Task: estimate the r2SCAN result for HgNiF6 (R-3m).
Answer: volume 11.5 Å³ per atom

Q: What does r2SCAN give for Ti2SiO5 (I4_1/amd)?
A: The volume is 11.6 Å³ per atom.

Q: What does r2SCAN+rVV10 give for GeSe2 (Fdd2)?
A: The volume is 29.2 Å³ per atom.

Task: estimate the r2SCAN+U result for Ca3Fe2Si3O12 (Ia-3d).
Answer: volume 11.0 Å³ per atom
In experiments on it, the volume is 10.95 Å³/atom (200 K, diffraction).